Simulation summary

## orthorhombic AlNd₂Ni₂ (Immm)
SevenNet-0 (machine-learned potential) results
cell volume per atom: 20 Å³ per atom

## trigonal Fr₂I₆Th (P3̄m1)
HISS results
remark: doubtful
electron effective mass m*: 1.23 m_e

## In2GaN3 (P-4m2), neutral In vacancy (site 2 of 3), 48-atom cell, from the pure elements
DFT-r2SCAN results
formation energy E_f: 6.1 eV

## cubic AgInLaMg (F4̄3m), (110)-oriented surface, 12.9 Å thick film
DFT-PBEsol results
E_surf: 0.9 J/m^2

## monoclinic Hf₃S₄Se₄V (Pm), two-dimensional crystal, 1L nanosheet
HSE06+D3(BJ) results
remark: doubtful
EA: 6.0 eV

## anti-ThCr2Si2-type BiGd₂O₂
DFT-PBEsol results
electronic DOS in a window of about ±0.4 eV centered on the Fermi energy: 0.148 states/eV per atom
spin polarization near the Fermi level: -15.49 %
largest on-site spin moment: 6.827 μB

## monoclinic I₄MoOTl (C2), two-dimensional crystal, 3 monolayers
r2SCAN+rVV10 results
remark: not the ground state
average nearest-neighbour interatomic distance: 2.556 angstrom
out-of-plane distance between the outermost atoms: 17.59 angstrom
average spacing between neighboring layers: 6.840 angstrom

## Y3PS2 (P-3m1), (11-20) surface, 7.8 Å film
DFT-r2SCAN results
workfunction: 2.9 eV

## tetragonal NbO₄V (I4₁/a), (001)-oriented surface, 12.6 Å thick film
DFT-r2SCAN results
average nearest-neighbour interatomic distance: 1.899 angstrom
z_max − z_min of the slab's atomic positions: 12.45 angstrom
smallest interatomic separation: 1.869 angstrom

## tetragonal C₃Ti₂Zr (I4/mmm), nitrogen at the carbon position (next to 2 Ti and 4 Zr), substituted fraction x = 1/15
DFT (LDA) results
remark: doubtful: it includes the strain energy of another functional's geometry
substitutional energy: -3.2 eV

## triclinic Mo₂OsTe₄ (P1̄)
PET-OMAD-S (machine-learned potential) results
formation energy from the elements: -0.2 eV atom⁻¹

## monoclinic Mo₂V₇W₂ (C2/m), (100)-oriented surface, 16.2 Å thick film
DFT-r2SCAN results
workfunction: 3.4 eV

## orthorhombic LaMgRhSi₂ (F222)
MACE-MPA-0 (machine-learned potential) results
C44: 70.54 GPa
VRH Poisson's ratio: 0.276
longitudinal acoustic velocity (polycrystalline average): 5.619 km s⁻¹
vt (polycrystal): 3.123 km s⁻¹
elastic Debye temperature θD: 388.3 K

## monoclinic BaO₈P₂Th (C2/c), neutral vacant oxygen site (site 3 of 4), 48-atom supercell, referenced to the pure elements
MACE-MPA-0 (machine-learned potential) results
formation energy E_f: 4.9 eV

## tetragonal CaNNi (P4₂/mmc), copper at the nickel position, substituted fraction x = 1/8
MS-PBEl results
remark: doubtful
total spin moment per cell: 2.626 μB

## tetragonal GaMnV (I4mm)
MACE-MPA-0 (machine-learned potential) results
remark: without LO-TO splitting
highest phonon wavenumber at q = 0 (without LO–TO splitting): 273 cm⁻¹

## Y2Ni4SnGe3 (P-4m2), neutral Ge-on-Ni antisite (site 2 of 3), 30-atom cell, from the pure elements
vdW-DF-C09 results
remark: doubtful: it includes the strain energy of another functional's geometry
formation energy E_f: 0.8 eV

## trigonal Ag₂Al₄CuIr (P3m1), (112̄0)-oriented surface, 8.4 Å thick film
DFT-HSE06 results
remark: doubtful: the cells may differ in a second way, such as a distortion that only some of them made, so their differences needn't come from the stated change
electronic DOS in a window of about ±0.2 eV centered on the Fermi energy: 0.276 states/eV per atom

## tetragonal As₂Co₂Nd (I4/mmm), (101)-oriented surface, 7.4 Å thick film
DFT-PBEsol results
average nearest-neighbour interatomic distance: 2.401 angstrom
z_max − z_min of the slab's atomic positions: 6.406 angstrom
smallest interatomic separation: 2.220 angstrom

## orthorhombic CaTiO3 (Pnma)
rSCAN results
remark: doubtful: it includes the strain energy of another functional's geometry
formation energy from the elements: -3.5 eV atom⁻¹
expt.: formation enthalpy -1661 kJ/mol, or -3.442 eV/atom (298 K, Kubaschewski's thermochemical tables)

## tetragonal GaLa₂Rh₄Sn₃ (P4̄m2), neutral vacant tin site (5-fold site), periodic cell with 30 atoms
DFT-r2SCAN results
average outward displacement of the defect's nearest neighbors: -0.585 angstrom
largest displacement magnitude among host-lattice atoms: 1.646 angstrom

## orthorhombic MoNb₂TaW₄ (Pmmm), neutral vacant tantalum site, 32-atom supercell, referenced to the pure elements
DFT-r2SCAN results
formation energy E_f: 3.8 eV

## NaRuF6 (C2)
optPBE-vdW results
largest on-site spin moment: 2.080 μB

## triclinic Bi₃O₁₄Sb₅ (P1)
GAM results
remark: doubtful: it includes the strain energy of another functional's geometry
formation energy from the elements: -1.1 eV atom⁻¹